PBE predicts that NiIrGe2 [Pmn21, no. 31] (-0.5% (001) biaxial strain) has a density of states within about 0.2 eV of the Fermi level of 0.190 states/eV per atom, an energy relative to the unstrained cell of 0.616 meV/atom and a mean in-plane stress, positive in tension of -1.256 GPa.
WC gives matlockite PbFCl a volume of 19.7 Å³ per atom. Experimentally, it has a volume of 20.40 Å³/atom (diffraction).
PET-OMat-S (machine-learned potential) predicts that PtTiSi [F-43m, no. 216] has a volume of 17.1 Å³ per atom.
PET-OMAD-S (machine-learned potential) predicts that spinel ZnIn2O4 [Fd-3m] (+2% uniaxial strain along [110]) has a volume of 12.8 Å³ per atom.
AM05 predicts that NbTaSe5 [Cm, no. 8] (+1.5% [001] uniaxial strain) has a calculated smallest direct gap of 0.679 eV.
WC gives Ni5PtMn2 [Pmmm, no. 47] (uniaxially strained by +2% along [100], zero transverse strain) a calculated band gap of 0.00 eV.
PET-MAD-S 1.6 (machine-learned potential) gives Ga8P3As3Sb2 [Pm] (+3.6% shear strain between [001] and [010]) an energy relative to the unstrained cell of 2.964 meV/atom and a shear stress of 1.161 GPa.
PBEsol gives InSc3N4 [R-3m, no. 166] a volume of 11.5 Å³ per atom.